Q: What does RPA@r2SCAN give for Cu5Pb (C2/m)?
A: The E_f is 0.12 eV atom⁻¹.

Task: estimate the PBEsol result for Fe3As (P63/mmc).
Answer: Poisson's ratio (Voigt–Reuss–Hill average) 0.366, longitudinal acoustic velocity (polycrystalline average) 4.707 km s⁻¹, aggregate shear-wave velocity V_S 2.162 km s⁻¹ and Debye temperature from elastic wave velocities 321.7 K

Q: What does r2SCAN+D3(BJ) give for C13H10N4Te5 (C2) (-0.75% (010) biaxial strain)?
A: The volume per atom is 14.6 Å³ per atom.

Task: estimate the WC result for PbGaV4 (P4/mmm).
Answer: electronic density of states near the Fermi level (within about 0.2 eV) 0.679 states/eV per atom

Q: What does SevenNet-0 (machine-learned potential) give for Au7PtSc (Imm2)?
A: The frequency of the lowest Γ-point optical mode (negative values denote imaginary frequencies) is 45.32 cm^-1.

Q: What does PBEsol give for ordered NiGe0.5Si0.5 (P4/nmm) (+1.5% (001) biaxial strain)?
A: The volume per atom is 12.3 Å³ per atom.

Q: What does HSE06 give for Sc4La2Sb2S (Cm) (lattice parameters set to La2Sc4As2S values)?
A: The theoretical energy gap is 0.00 eV.

Task: estimate the HSE06 result for cubic Pb2ScNbO6 (Fm-3m).
Answer: theoretical energy gap 3.67 eV
In experiments on Pb2ScNbO6 (alloy, Pm-3m), the band gap is 3.2 eV (optical absorption edge).